DFT (PBEsol) gives hexagonal Pt10Rh23Ta7 [No. 187] a bulk modulus B of 290 GPa.
r2SCAN meta-GGA predicts that monoclinic GaMnO3 [No. 12] has a bulk modulus B of 132 GPa.
r2SCAN meta-GGA predicts that orthorhombic PtNi2Ta [No. 31] has a bulk modulus B of 258 GPa.
r²SCAN+rVV10 predicts that triclinic Hg8GdP15 [No. 1] has a bulk modulus B of 35 GPa.
r2SCAN meta-GGA predicts that CsLa3In2Se6 [P-1] has a bulk modulus B of 17 GPa.
r²SCAN+U gives Na2Ni7O14 [P-1] a bulk modulus B of 70 GPa.
r²SCAN+rVV10 gives orthorhombic Ir2TeS3 [No. 62] a bulk modulus B of 123 GPa.
r2SCAN meta-GGA predicts that CaLaGe3 [Fmmm] has a bulk modulus B of 52 GPa.
r²SCAN+rVV10 predicts that cubic Ga4AsP3 [No. 215] has a bulk modulus B of 86 GPa.
r2SCAN meta-GGA predicts that Li2Ti4N5 [P-3m1] has a bulk modulus B of 190 GPa.
r²SCAN+rVV10 gives monoclinic SnHgCu2Se3S [No. 8] a bulk modulus B of 66 GPa.
r2SCAN meta-GGA gives rhombohedral Al8IrNi8Si2 [No. 160] a bulk modulus B of 180 GPa.
r2SCAN meta-GGA predicts that monoclinic VBO4 [No. 14] has a bulk modulus B of 6 GPa.
r²SCAN+U gives orthorhombic TaTi5AlMnO16 [No. 35] a bulk modulus B of 232 GPa.
r2SCAN meta-GGA gives hexagonal MoNbTaKSi6N12 [No. 174] a bulk modulus B of 110 GPa.
r²SCAN+D4 predicts that B2TeO6 [P21/c] has a bulk modulus B of 59 GPa.
DFT (PBEsol) predicts that monoclinic Al3Ti2 [No. 12] has a bulk modulus B of 117 GPa.
r²SCAN+rVV10 predicts that Sr2CaSn2O7 [Cmc21] has a bulk modulus B of 141 GPa.
r2SCAN meta-GGA gives orthorhombic Mo2W4AcN9 [No. 38] a bulk modulus B of 226 GPa.
r²SCAN+U gives cubic V2Mn3O8 [No. 212] a bulk modulus B of 107 GPa. When V2Mn3O8 (Cmce) is measured, the bulk modulus is 116 GPa (high-pressure XRD to 12 GPa).
r2SCAN meta-GGA gives trigonal Ba23GeSb8B8O24 [No. 156] a bulk modulus B of 44 GPa.
r2SCAN meta-GGA predicts that NiPt3Zn4 [I4/mmm] has a bulk modulus B of 189 GPa.
r²SCAN+rVV10 predicts that tetragonal SnBa3Te5 [No. 140] has a bulk modulus B of 28 GPa.
r²SCAN+U gives monoclinic V2ScSr2O9 [No. 11] a bulk modulus B of 68 GPa.